{"compound": "B2 PdSc", "method": "LDA", "volume per atom [Å^3/atom]": 16.8, "expt.": "volume 17.69 Å³/atom (diffraction)"}
{"compound": "rock-salt YbS", "space_group": "#225", "method": "BEEF-vdW", "polycrystalline shear modulus G [GPa]": 45.8, "E_iso [GPa]": 106, "Poisson coefficient ν in the isotropic approximation": 0.164, "elastic constant C11 [GPa]": 139, "elastic constant C12 [GPa]": 9.5, "elastic constant C13 [GPa]": 9.5}
{"compound": "CuMnO2", "space_group": "C2/m", "method": "optB88-vdW", "polycrystalline shear modulus G [GPa]": 41.2, "E_iso [GPa]": 111, "Poisson coefficient ν in the isotropic approximation": 0.346, "elastic constant C11 [GPa]": 119, "elastic constant C12 [GPa]": 59.3, "elastic constant C13 [GPa]": 85.1}
{"compound": "CoSb₃", "space_group": "#204", "method": "optB88-vdW", "P-wave velocity [km s⁻¹]": 4.64, "transverse sound speed c_T [km s⁻¹]": 2.77, "characteristic Debye temperature Θ [K]": 316, "expt.": "longitudinal speed of sound 4.59 km/s, transverse speed of sound 2.64 km/s, Debye temperature 319 K (skutterudite, 298 K, from elastic constants, 95% dense)"}
{"compound": "PbTlI₃", "space_group": "#63", "method": "revTPSS", "a-axis lattice constant [Å]": 4.644, "lattice parameter b [Å]": 15.159, "lattice constant c [Å]": 11.850, "expt.": "a = 4.625, b = 14.885, c = 11.857 Å (diffraction, on the paper's own axes)"}
{"compound": "SnGa₄S₇", "space_group": "#7", "system": "geometry optimized with r2SCAN", "method": "HSE06 with spin-orbit coupling", "calculated minimum vertical gap between the valence and conduction bands [eV]": 3.45, "expt.": "band gap 3.1 eV"}
{"compound": "zircon-type VEuO₄", "method": "PBE", "volume per atom [Å^3/atom]": 14.4}
{"compound": "AlI₃", "space_group": "#14", "method": "revPBE+D3", "volume per atom [Å^3/atom]": 39.2, "expt.": "volume 41.17 Å³/atom (diffraction)"}
{"compound": "L12 FePd3", "space_group": "Pm-3m", "method": "B3LYP", "net magnetization [μ_B/atom]": 1.14, "expt.": "saturation moment per atom 0.975 μB (Cu3Au type (L1_2))"}
{"compound": "CuBaTeF", "space_group": "#129", "system": "geometry optimized with r2SCAN", "method": "HSE06", "calculated minimum vertical gap between the valence and conduction bands [eV]": 1.94, "expt.": "band gap 2.3 eV (P4/nmm, 298 K, bulk)"}
{"compound": "CdO", "space_group": "#225", "method": "SCAN", "a-axis lattice constant [Å]": 4.699, "expt.": "a = 4.695 Å (298 K)"}
{"compound": "hexagonal VB₂", "method": "PET-OMATPES (a learned potential that was trained on r2SCAN), at its own relaxed structure and not DFT's", "volume per atom [Å^3/atom]": 7.8, "expt.": "volume 7.93 Å³/atom (295 K, diffraction)"}
{"compound": "In₄Te₃", "space_group": "#58", "method": "HSE06, corrected for spin-orbit coupling", "calculated minimum vertical gap between the valence and conduction bands [eV]": 0.57, "expt.": "band gap 0.48 eV (In4Se3 type, orthorhombic, direct)"}
{"compound": "hexagonal InN", "method": "HSE06+D3", "remark": "of the electrons alone, at long wavelengths", "index of refraction": 2.63, "optical birefringence": 0.0358, "expt.": "refractive index 2.56 (wurtzite, at 589 nm)"}
{"compound": "CuSCN", "space_group": "Pbca", "method": "r2SCAN+D4", "volume per atom [Å^3/atom]": 15.8, "expt.": "volume 16.53 Å³/atom (diffraction)"}
{"compound": "MoAg₂I₄O₁₄", "space_group": "#15", "method": "optB88-vdW", "a-axis lattice constant [Å]": 12.441, "lattice parameter b [Å]": 5.719, "lattice constant c [Å]": 17.500, "unit-cell angle β [degrees]": 98.80}
{"compound": "CuBaSeF", "space_group": "#129", "system": "geometry optimized with r2SCAN", "method": "LAK", "calculated bandgap [eV]": 1.85, "expt.": "band gap 3.0 eV (optical measurement)"}
{"compound": "Cs₂TeI₆", "space_group": "#225", "method": "optB88-vdW", "a-axis lattice constant [Å]": 11.732, "expt.": "a = 11.72 Å (cubic)"}
{"compound": "ZrCl₄", "space_group": "#13", "method": "r2SCAN", "enthalpy of formation [eV/atom]": -2.10, "expt.": "formation enthalpy -980.52 kJ/mol (polycrystal, 298.15 K, chlorination calorimetry)"}
{"compound": "Cs2HfF6", "space_group": "P-3m1", "method": "r2SCAN0", "remark": "the highest of several in any direction", "LO(Γ) frequency [cm^-1]": 544}
{"compound": "cubic BaF₂", "method": "rev-vdW-DF2", "compression modulus [GPa]": 58, "expt.": "bulk modulus 56.82 GPa (298 K, isothermal)"}
{"compound": "spinel Cr₂ZnSe₄", "method": "HSEsol", "calculated bandgap [eV]": 1.01, "expt.": "optical gap 1.28 eV (at room temperature, by optical measurement, on a single crystal)"}
{"compound": "USi3", "space_group": "Pm-3m", "method": "BLYP", "volume per atom [Å^3/atom]": 17.6, "expt.": "volume 16.36 Å³/atom (diffraction)"}
{"compound": "Bi2Ga4O9", "space_group": "Pbam", "method": "revTPSS", "polycrystalline shear modulus G [GPa]": 50.0, "E_iso [GPa]": 127, "Poisson coefficient ν in the isotropic approximation": 0.268, "elastic constant C11 [GPa]": 120, "elastic constant C12 [GPa]": 67.6, "elastic constant C13 [GPa]": 54.5}
{"compound": "rock-salt CrN", "space_group": "#225", "method": "r2SCAN-L", "calculated minimum vertical gap between the valence and conduction bands [eV]": 0.43}
{"compound": "xenotime TbPO₄", "method": "HSE06", "enthalpy of formation [eV/atom]": -3.19, "expt.": "formation enthalpy -1969 kJ/mol (powder, 298.15 K, oxide-melt solution calorimetry)"}
{"compound": "rock-salt UO", "method": "r2SCAN0", "enthalpy of formation [eV/atom]": -2.92}
{"compound": "V₆O₁₃", "space_group": "#12", "method": "rev-vdW-DF2", "remark": "in its own antiferromagnetic order", "net magnetization [μ_B/atom]": 0.00}
{"compound": "ZnEu₂BaO₅", "space_group": "#62", "method": "HSEsol", "calculated minimum vertical gap between the valence and conduction bands [eV]": 3.15}
{"compound": "Heusler-type Mn₃Si", "method": "vdW-DF-cx", "remark": "in its own antiferromagnetic order", "net magnetization [μ_B/atom]": 0.00}
{"compound": "tetragonal KN3", "space_group": "I4/mcm", "method": "r2SCAN0", "calculated bandgap [eV]": 6.62}
{"compound": "Ni₃B", "space_group": "#62", "method": "PBEsol", "a-axis lattice constant [Å]": 5.131, "lattice parameter b [Å]": 6.546, "lattice constant c [Å]": 4.332, "expt.": "a = 5.222, b = 6.617, c = 4.392 Å (293 K, diffraction, on the paper's own axes)"}